Computed values

When SnWHf [I4/mmm, no. 139] is calculated with hybrid DFT (HSE06), the computed electronic band gap is 0.00 eV.
We ran DFT (r2SCAN) on FeAsS [P21/c] (at 3 GPa) and found that its volume is 14.0 Å^3/atom. Experiment gives FeAsS (P21/c) at ambient pressure a volume of 14.62 Å³/atom (diffraction).
When ZnCd7Te8 [P3m1, no. 156] is calculated with DFT (PBEsol), the volume is 33.4 Å^3/atom.
When AlAuTi [Immm, no. 71] is calculated with PET-OMAD-S (machine-learned potential), the formation energy from the elements is -0.51 eV atom⁻¹.
We ran PET-OMat-S (machine-learned potential) on AlCuMg [P-62m, no. 189] and found that its C44 is 39.05 GPa, its Poisson's ratio (Voigt–Reuss–Hill average) is 0.319, its vL (polycrystal) is 5.514 km s⁻¹, its aggregate shear-wave velocity VS is 2.842 km s⁻¹ and its θD^el is 372.8 K.
When InAu2Pd [I-4m2, no. 119] is calculated with hybrid DFT (HSE06), the DOS within ~0.2 eV of EF is 0.311 states/eV per atom, the mean carrier speed at the Fermi energy is 11.50 10⁵ m/s, the polycrystalline shear modulus in the Voigt-Reuss-Hill approximation is 23.49 GPa, the modulus of elasticity (Hill average) is 66.66 GPa, the energy difference ΔE with respect to the P4/mmm phase is 4.72 meV per atom and the Poisson's ratio (Voigt–Reuss–Hill average) is 0.419.
We ran PBEsol+DMFT on Ti2NbZrGe2 [I4mm, no. 107] and found that its largest long-lived d-shell local moment in the paramagnetic state is 0.287 Bohr magnetons, its largest instantaneous d-electron local moment is 1.750 Bohr magnetons and its quasiparticle mass enhancement is 1.263.
When Nb2Fe [P-3m1] is calculated with hybrid DFT (HSE06) (remark: doubtful: a missing or small moment may come from starting with too little spin, or none), the DOS within ~0.2 eV of EF is 0.352 states/eV per atom.